{"compound": "rhombohedral Sn4Ge3Pb3", "space_group": "R3m", "method": "MS2", "remark": "doubtful: it includes the strain energy of another functional's geometry", "formation energy [eV per atom]": 0.17}
{"compound": "rhombohedral Lu2Al2GaN5", "space_group": "R-3m", "method": "optB88-vdW", "hole mass (harmonic mean over directions) [m_e]": 0.519}
{"compound": "rhombohedral BaSrBiAsO6", "space_group": "R3", "method": "HSE06", "remark": "without LO-TO splitting", "highest zone-center phonon [cm⁻¹]": 713}
{"compound": "wurtzite ZnS", "space_group": "P63mc", "system": "at 4 GPa", "method": "DD-r2SCANH", "calculated smallest direct gap [eV]": 4.140, "lab value": "ZnS (2H, P63mc) at ambient pressure: band gap 3.91 eV (2 K, gap at Gamma)"}
{"compound": "trigonal Cd5ZnSe6", "space_group": "P3m1", "method": "PET-OMat-S (machine-learned potential)", "volume [Å³ per atom]": 28.8}
{"compound": "triclinic AgZn2I5", "space_group": "P1", "method": "PBEsol+D3(BJ)", "calculated smallest direct gap [eV]": 2.360}
{"compound": "CdRh2In", "space_group": "Fm-3m", "method": "PBEsol", "volume [Å³ per atom]": 16.0}
{"compound": "trigonal Sn4Zn2S3Se3", "space_group": "P3m1", "method": "r2SCAN", "volume [Å³ per atom]": 31.0}
{"compound": "GaB3N2Sb2", "space_group": "Imm2", "method": "r2SCAN+D3(BJ)", "volume [Å³ per atom]": 16.5}
{"compound": "orthorhombic ReRh2", "space_group": "Immm", "method": "HSE06", "density of states within about 0.2 eV of the Fermi level [states/eV per atom]": 0.557, "mean Fermi velocity [10⁵ m/s]": 6.660, "shear modulus (Hill average) [GPa]": 200.5, "Young's modulus (Hill average) [GPa]": 504.9, "Poisson's ratio (Hill average)": 0.259, "longitudinal speed of sound in a polycrystal [km/s]": 6.237}
{"compound": "tetragonal CuAl3P2Se2", "space_group": "P-4m2", "system": "+2% (001) biaxial strain, out-of-plane dimension fixed", "method": "PBEsol", "energy relative to the unstrained cell [meV/atom]": 8.897, "mean in-plane stress, positive in tension [GPa]": 3.276}
{"compound": "CrB4", "space_group": "Immm", "system": "-1.6% biaxial strain in the (001) plane", "method": "r2SCAN", "volume [Å³ per atom]": 7.1, "lab value": "unstrained CrB4 (Immm): volume 7.45 Å³/atom (diffraction)"}
{"compound": "Ga6P2As3Sb", "space_group": "P3m1", "method": "HSE06", "remark": "doubtful: it includes the strain energy of another functional's geometry", "formation energy [eV per atom]": -0.40}
{"compound": "orthorhombic TaNbC2", "space_group": "Pmmn", "method": "PET-OMAD-S (machine-learned potential)", "volume [Å³ per atom]": 11.0}
{"compound": "KNaCdSe2", "space_group": "I-4m2", "method": "HSE06", "electron effective mass [electron masses]": 0.20}
{"compound": "monoclinic SrAl4O7", "space_group": "C2/c", "system": "uniaxial [010] strain of +2%", "method": "rigid-ion Morse (force field)", "volume [Å³ per atom]": 12.6, "lab value": "unstrained SrAl4O7 (C2/c): volume 13.03 Å³/atom (diffraction)"}
{"compound": "tetragonal CaNb2Ru3", "space_group": "P4/mmm", "method": "r2SCAN", "volume [Å³ per atom]": 17.2}
{"compound": "HfScZn2", "space_group": "Fm-3m", "system": "on the lattice of HfTiZn2", "method": "HSE06", "density of states within about 0.2 eV of the Fermi level [states/eV per atom]": 0.527, "mean Fermi velocity [10⁵ m/s]": 3.850}
{"compound": "TlHgInCl6", "space_group": "P312", "method": "PBEsol", "hole mass (harmonic mean over directions) [m_e]": 0.864, "shear modulus (Hill average) [GPa]": 5.69, "Young's modulus (Hill average) [GPa]": 15.55, "elastic constant C11 [GPa]": 37.16, "elastic constant C12 [GPa]": 23.83}
{"compound": "ZrPbTeSe6", "space_group": "Cm", "method": "MACE-MPA-0 (machine-learned potential)", "bulk modulus [GPa]": 14}
{"compound": "trigonal Al3PAsSb", "space_group": "P3m1", "method": "WC", "calculated smallest direct gap [eV]": 0.634}
{"compound": "hexagonal GaAl2N3", "space_group": "P6_3mc", "system": "under 16 GPa", "method": "PBEsol", "lowest optical phonon at the zone centre (negative if imaginary) [cm⁻¹]": 87.09, "mean lattice thermal conductivity at 300 K [W/(m K)]": 182.8, "lattice thermal conductivity across the c axis at 300 K [W/(m K)]": 221.5, "lattice thermal conductivity along the c axis at 300 K [W/(m K)]": 105.5, "mean lattice thermal conductivity at 300 K with a single isotope of each element [W/(m K)]": 194.1}
{"compound": "Ti4AuSiC2", "space_group": "P-6m2", "method": "PET-MAD-S 1.6 (machine-learned potential)", "elastic constant C44 [GPa]": 88.91, "Poisson's ratio (Hill average)": 0.268, "longitudinal speed of sound in a polycrystal [km/s]": 6.185, "transverse speed of sound in a polycrystal [km/s]": 3.483, "elastic Debye temperature [K]": 486.6}
{"compound": "rhombohedral Cd5S4Se", "space_group": "R3m", "system": "under 2 GPa", "method": "HSE06", "lattice constant a [Å]": 4.151, "lattice constant c [Å]": 50.91, "density [g/cm³]": 5.045, "mean distance to the nearest neighbour [Å]": 2.531, "shortest distance from S to its first shell of neighbours [Å]": 2.516, "longest distance from S to its first shell of neighbours [Å]": 2.531}
{"compound": "Nb3CrC4", "space_group": "Pm-3m", "system": "-1% biaxial strain in the (001) plane", "method": "HSE06", "remark": "without LO-TO splitting", "highest zone-center phonon [cm⁻¹]": 657}
{"compound": "orthorhombic CdHg4STe4", "space_group": "Imm2", "method": "PET-OMat-S (machine-learned potential)", "shear modulus (Hill average) [GPa]": 13.98, "Young's modulus (Hill average) [GPa]": 37.00, "Poisson's ratio (Hill average)": 0.323, "longitudinal speed of sound in a polycrystal [km/s]": 2.766, "transverse speed of sound in a polycrystal [km/s]": 1.415, "elastic Debye temperature [K]": 144.8}
{"compound": "orthorhombic HfTiN2", "space_group": "Pmma", "system": "keeping the HfMoN2 lattice", "method": "LDA", "density of states within about 0.2 eV of the Fermi level [states/eV per atom]": 0.434}
{"compound": "monoclinic Cd2Hg2SeS2Te", "space_group": "Pm", "system": "uniaxial [010] strain of -1%", "method": "PBEsol", "remark": "without LO-TO splitting", "highest zone-center phonon [cm⁻¹]": 264}
{"compound": "trigonal YTiZr", "space_group": "P3m1", "system": "keeping the YScZr lattice", "method": "HSE06", "calculated band gap [eV]": 0.00}
{"compound": "SnHf4O9", "space_group": "C2", "method": "AM05", "hole mass (harmonic mean over directions) [m_e]": 2.259}
{"compound": "rhombohedral RbSe3Br", "space_group": "R3m", "method": "PBEsol", "electron effective mass [electron masses]": 1.37}
{"compound": "monoclinic K2YScTe4", "space_group": "P2/m", "method": "PBEsol+D3(BJ)-ATM", "remark": "doubtful", "static dielectric constant": 14.6}